Simulation summary

PBE+U run on Se5TaV [Pm, no. 6] (remark: doubtful) finished: orientationally averaged effective hole mass (harmonic average) = 2.110 m0
rev-vdW-DF2 run on MoS2Te2W [Cm, no. 8], +1.5% biaxial strain parallel to (100) finished: electron effective mass m* = 0.55 m0
SevenNet-0 (machine-learned potential) run on NiO6Sb2 [P-31m, no. 162], lattice fixed to that of NiAs2O6 finished: elastic constant C44 = 72.52 GPa, polycrystalline Poisson's ratio ν (Hill average) = 0.382, v_L (polycrystal) = 7.265 km s⁻¹, shear sound speed (polycrystalline) = 3.174 km s⁻¹, Θ_D (elastic) = 491.4 K
DFT (PBEsol) run on fluorite-type O2Si [Fm-3m, no. 225] finished: static dielectric constant ε_0 = 37.8 [measured: O2Si (amorphous): static permittivity = 3.9 (298 K)]
DFT (PBE) run on NaCl-type BiY finished: mean density of states in a window of roughly ±0.2 eV centred on E_F = 0.150 states/eV per atom, average Fermi velocity = 6.940 10⁵ m/s
r2SCAN+rVV10 run on InGa3Sb3As [P3m1] finished: atomic volume = 28.5 Å3/atom
DFT (PBE) run on Ga5In3Se8, two-dimensional structure (remark: doubtful) finished: electron affinity (EA) = 3.80 eV
GFN1-xTB (tight binding) run on Mo2Se7TeW2 [Cm, no. 8], ε_biax = +1.5% in the (100) plane, all other strains zero (remark: doubtful: it relaxed to a cell whose proportions differ from the given one's by over 8%) finished: calculated E_g (direct) = 1.344 eV
rev-vdW-DF2 run on LiFePO4 [Pnma] (remark: not the ground state) finished: total magnetic moment per atom = 0.57 μ_B/atom [measured: saturation moment per atom = 0.6286 μB (orthorhombic olivine, single crystal, in a saturating field, 5 K, pulsed-field magnetization)]
GW (G0W0 from PBE) run on Al3GaP4 [Cm, no. 8] finished: calculated band-gap energy = 2.43 eV
GFN1-xTB (tight binding) run on wurtzite InN [P63mc] finished: Hill shear modulus = 28.56 GPa, Hill Young's modulus E_H = 76.24 GPa, elastic constant C11 = 118.8 GPa, elastic constant C12 = 56.96 GPa, elastic constant C13 = 52.35 GPa, elastic constant C33 = 131.1 GPa [measured: C12 = 104 GPa (298 K); InN (P63mc): C11 = 225 GPa (film, grazing-incidence inelastic x-ray scattering), C13 = 108 GPa (film, grazing-incidence inelastic x-ray scattering), C33 = 265 GPa (film, grazing-incidence inelastic x-ray scattering)]
DFT (PBE) run on Ca2N2W [C2/m, no. 12], +3% biaxial strain parallel to (100) finished: atomic volume = 17.7 Å3/atom